{"compound": "rhombohedral AlLiY4Zn2", "space_group": "R-3m", "method": "r2SCAN", "phonon-limited resistivity at 300 K [μΩ cm]": 84.4}
{"compound": "LaLu3Ag4O4", "space_group": "I4mm", "method": "r2SCAN", "formation energy [eV per atom]": -2.14}
{"compound": "trigonal ordered Al0.5Ga1.5NSb", "space_group": "P3m1", "method": "r2SCAN", "formation energy [eV per atom]": -0.07}
{"compound": "LaNi2P2", "space_group": "I4/mmm", "system": "at 6 GPa", "method": "PBEsol", "density of states within about 0.2 eV of the Fermi level [states/eV per atom]": 0.357}
{"compound": "trigonal Ag2CsO8P2Sc", "space_group": "P-3m1", "method": "HSE12", "bulk modulus [GPa]": 82}
{"compound": "orthorhombic PtSSi", "space_group": "Pca21", "method": "PBEsol", "lowest optical phonon at the zone centre (negative if imaginary) [cm⁻¹]": 117.0, "mean electronic relative permittivity": 15.07, "long-wavelength refractive index (mean over directions)": 3.882}
{"compound": "monoclinic AcAs4CsKLaLi4", "space_group": "Cm", "method": "LDA", "remark": "doubtful: it includes the strain energy of another functional's geometry", "formation energy [eV per atom]": -0.92}
{"compound": "zinc metagermanate ilmenite", "system": "+1.5% (11-20) biaxial strain", "method": "r2SCAN", "static dielectric constant": 15.3}
{"compound": "orthorhombic FI3K2V", "space_group": "Immm", "method": "r²SCAN+D3(BJ)-ATM", "formation energy [eV per atom]": -1.87}
{"compound": "hexagonal AlCMoTa", "space_group": "P-6m2", "method": "PBEsol+DMFT", "largest lasting moment of a d shell in the paramagnet [μB]": 0.078, "largest instantaneous moment of a d shell [μB]": 1.748, "mass enhancement of the quasiparticles": 1.063}
{"compound": "cubic Ag2MgSc", "space_group": "Fm-3m", "system": "same cell size and shape as MgScCu2", "method": "PBEsol", "phonon-limited resistivity at 300 K [μΩ cm]": 10.4}
{"compound": "cubic P4Zr3", "space_group": "I-43d", "method": "HISS", "computed band gap [eV]": 0.00}
{"compound": "tetragonal As4BeSi2Sr", "space_group": "I-4", "method": "TASK", "computed band gap [eV]": 0.84}
{"compound": "rhombohedral Cd3Pb2STe4", "space_group": "R3m", "method": "DSH", "computed band gap [eV]": 1.86}
{"compound": "tetragonal ordered Mg0.4Cd0.2Zn0.4O", "space_group": "I-4m2", "method": "PBEsol", "hole mass (harmonic mean over directions) [m_e]": 0.826, "shear modulus (Hill average) [GPa]": 35.24, "Young's modulus (Hill average) [GPa]": 96.68, "elastic constant C11 [GPa]": 194.4, "elastic constant C12 [GPa]": 70.20}
{"compound": "pyrite-type platinum diantimonide", "space_group": "Pa-3", "measured": "volume = 22.28 Å³/atom (diffraction)", "method": "r2SCAN", "volume [Å³ per atom]": 22.9}
{"compound": "monoclinic ordered KAlSe1.5Te0.5", "space_group": "C2", "method": "AM05", "computed band gap [eV]": 2.61}
{"compound": "trigonal CoNi4Pd", "space_group": "P3m1", "system": "ε_[11-20] = -1.2%, uniaxial", "method": "HSE06", "remark": "doubtful: the cell isn't fully relaxed", "density of states within about 0.2 eV of the Fermi level [states/eV per atom]": 0.357, "spin polarisation near the Fermi level [%]": -35.19, "largest spin moment on one atom [μB]": 2.267, "energy relative to the unstrained cell [meV/atom]": 5.149, "uniaxial stress, positive in tension [GPa]": 3.050}
{"compound": "tetragonal AgBaFSe", "space_group": "P4/nmm", "method": "r2SCAN", "lowest optical phonon at the zone centre (negative if imaginary) [cm⁻¹]": 49.14}
{"compound": "rhombohedral ordered ScSe0.5S0.5", "space_group": "R-3m", "method": "PBEsol", "density of states within about 0.2 eV of the Fermi level [states/eV per atom]": 0.492, "mean Fermi velocity [10⁵ m/s]": 4.191, "shear modulus (Hill average) [GPa]": 50.55, "Young's modulus (Hill average) [GPa]": 129.4, "elastic constant C11 [GPa]": 160.2, "elastic constant C12 [GPa]": 58.72}
{"compound": "monoclinic Br3I2LiTl4", "space_group": "C2/m", "method": "DD-RSH-CAM+SOC", "computed band gap [eV]": 3.41}
{"compound": "rhombohedral H6OsTh", "space_group": "R-3m", "system": "+3% biaxial strain parallel to (10-10), zero out-of-plane strain", "method": "r2SCAN", "lowest optical phonon at the zone centre (negative if imaginary) [cm⁻¹]": 39.93, "mean electronic relative permittivity": 8.030, "long-wavelength refractive index (mean over directions)": 2.834}
{"compound": "Na4Se3S", "space_group": "P3m1", "method": "PBE0", "computed smallest direct gap [eV]": 2.330}
{"compound": "NaLiH4O2BrI", "space_group": "Pm", "method": "LDA", "remark": "doubtful: it includes the strain energy of another functional's geometry", "energy of mixing from Li2H4O2BrI and Na2H4O2BrI in the Pmm2 structure [meV/atom]": -1.522}